Simulation summary

crystal  space group  functional  volume [Å³/atom]  expt.
MnP-type FeS  Pnma  r²SCAN+rVV10  14.5  FeS (P-62c): volume = 15.11 Å³/atom (diffraction)
LiB3N6  P31m  DFT (PBE)  13.2  -
TlMo6O17  P-3m1  r2SCAN meta-GGA  15.6  -
TlBi2Br7  P-1  HSEsol  34.1  -